{"formula": "Cs2SiBr6", "sg": "Fm-3m", "xc": "r2SCAN+rVV10", "volume [Å^3/atom]": 32.8}
{"formula": "RbCr(C2O4)2·2H2O", "sg": "C2/m", "xc": "r²SCAN", "volume [Å^3/atom]": 12.2, "expt.": "volume = 12.22 Å³/atom (293 K, diffraction)"}